formula & space group & system & method & remark & result & experiment \\
\hline
NaInS$_2$ & #122 & - & DFT (PBE) & - & electron effective mass 0.28 mₑ & - \\
CsW$_2$O$_6$ & #227 & -4.5% biaxial strain in the (001) plane & DFT (PBEsol) & - & computed E$_g$ 0.00 eV & - \\
BaSnO3 & Imma & started as Pnma & r2SCAN meta-GGA & doubtful: it includes the strain energy of another functional's geometry & heat of formation -2.50 eV/atom & - \\
ordered Sc$_{0.6}$Ga$_{0.4}$N & #139 & - & DFT (PBEsol) & - & D$_{calc}$ 5.386 g/cm^3; ⟨d$_{NN}$⟩ 2.165 angstrom; cell length a 3.112 angstrom; c-axis length 21.93 angstrom; mean distance between the gallium site and the 6 closest atoms 2.192 angstrom & - \\
GeTiO$_4$ & #216 & - & GW (G0W0@PBE) & - & computed E$_g$ 6.98 eV & - \\
Bi2RuFeO6 & C2/m & at 1.5 GPa & r2SCAN meta-GGA & - & density of electronic states g(E) within roughly 0.2 eV on either side of the Fermi level 0.306 states/eV per atom; spin polarization near E$_F$ -86.97 %; max. atomic spin moment m$_s$ 3.997 μ_B & - \\
CdI2-type FeBr$_2$ & #164 & - & PET-OMat-S (machine-learned potential) & doubtful: it includes the strain energy of another functional's geometry & heat of formation -0.55 eV/atom & formation enthalpy -0.863 eV/atom (298 K) \\
HfSnS$_2$Se$_2$ & #156 & +3% biaxial strain in the (0001) plane, other dimensions held & PBE+D3(BJ) & - & computed lowest direct band-gap energy E$_{dir}$ 1.344 eV & - \\
CsFe$_2$SiAs & #107 & spins alternating (110) planes & DFT (PBEsol) & - & volume 21.8 Å^3/atom & - \\
HgMgSe2 & P3m1 & - & GW (G0W0@PBE) & - & computed E$_g$ 0.69 eV & - \\
InAlO3 & R-3c & - & DFT-LDA & - & heat of formation -2.68 eV/atom & - \\
Bi & #129 & at 4.5 GPa & DFT (PBEsol) & - & volume 30.0 Å^3/atom & Bi (R-3m) at ambient pressure: volume 35.39 Å³/atom (diffraction) \\
YGa$_2$N$_3$ & #63 & - & r2SCAN meta-GGA & - & harmonic mean of the directional hole effective masses 0.381 mₑ & - \\
rock-salt AgCl & - & -1.6% uniaxial strain along [001] & GFN1-xTB (tight binding) & - & volume 21.6 Å^3/atom & unstrained AgCl (Fm-3m): volume 21.33 Å³/atom (diffraction) \\
ordered W$_{0.75}$Mo$_{0.25}$Se$_{1.5}$Te$_{0.5}$ & #6 & -2.4% biaxial strain in the (001) plane & PBE+D3(BJ) & - & cell length a 5.627 angstrom; cell parameter along the b axis 3.253 angstrom; c-axis length 13.25 angstrom; D$_{calc}$ 9.422 g/cm^3; ⟨d$_{NN}$⟩ 2.552 angstrom; minimum first-shell distance around Se 2.518 angstrom & - \\
cuprite-type Ag$_2$O & - & -0.8% biaxial strain in the (001) plane & DFT (PBEsol) & - & D$_{calc}$ 7.400 g/cm^3; ⟨d$_{NN}$⟩ 2.037 angstrom; minimum first-shell distance around O 2.037 angstrom; distance from O to its farthest first-shell neighbor 2.037 angstrom; strain perpendicular to the (001) plane 1.569 % & unstrained Ag2O (Pn-3m): density 7.14 g/cm³ (298 K) \\